Simulation summary

germanium(II) selenide, nanosheet, on the lattice of GeTe; GGA-PBE; CBM depth below vacuum: 4.53 eV
TiSn2Se6 (P-3m1, trigonal); MACE-MPA-0 (machine-learned potential) (remark: doubtful: it includes the strain energy of another functional's geometry); formation energy per atom: -0.55 eV atom⁻¹
lanthanum orthotantalate (P-4m2, tetragonal); GGA-PBEsol (remark: without LO-TO splitting); maximum zone-center phonon frequency (no LO-TO splitting): 649 cm-1 [experimental value: LaTaO4 (P21/c): highest zone-centre phonon 832 cm⁻¹ (polycrystal, 97.5% dense, infrared reflectivity fit)]
Ti3InN4 (Pm-3m, cubic); WC (remark: doubtful: it includes the strain energy of another functional's geometry); formation energy per atom: -1.12 eV atom⁻¹
HfTiSi4 (Amm2, orthorhombic); r2SCAN+rVV10; electronic DOS in a window of about ±0.2 eV centered on the Fermi energy: 0.211 states/eV per atom
CsKAgAuCl6 (F-43m, cubic); PBE+D3(BJ)+SOC; electronic DOS in a window of about ±0.2 eV centered on the Fermi energy: 0.239 states/eV per atom
Cu2InScO4 (P-31m); GGA-PBE; energy relative to the P-3m1 ordering: 17.43 meV/atom; hole conductivity effective mass (directional harmonic mean): 2.529 m_0
Ga3PAs2 (P63mc), +0.8% biaxial strain in the (10-10) plane; GGA-PBEsol; length of lattice vector c: 19.64 angstrom; density: 4.899 g/cm^3; mean NN distance: 2.408 angstrom; shortest P–X distance (X in the first shell): 2.381 angstrom; distance from phosphorus to the furthest atom in its first coordination sphere: 2.404 angstrom; (10-10) out-of-plane strain: -0.455 %
MgZnCl4 (P-4m2, tetragonal); PET-MAD-S 1.6+D3(BJ) (machine-learned potential); V/N: 24.6 Å^3/atom
PbHgS2 (R3m, rhombohedral), at 3 GPa; r2SCAN+D3(BJ); cell length a: 3.902 angstrom; length of lattice vector c: 20.44 angstrom; density: 8.723 g/cm^3; mean NN distance: 2.772 angstrom; shortest S–X distance (X in the first shell): 2.710 angstrom; distance from sulfur to the furthest atom in its first coordination sphere: 2.930 angstrom
ilmenite cadmium metatitanate (R-3, rhombohedral); PET-MAD-S 1.6 (machine-learned potential); V/N: 11.8 Å^3/atom [experimental value: volume 11.85 Å³/atom (diffraction)]
InGa4AlN6 (Cm), +1% biaxial strain in the (010) plane; PET-OMat-S (machine-learned potential); strain energy: 2.675 meV/atom; mean in-plane normal stress in the tension-positive convention: 3.411 GPa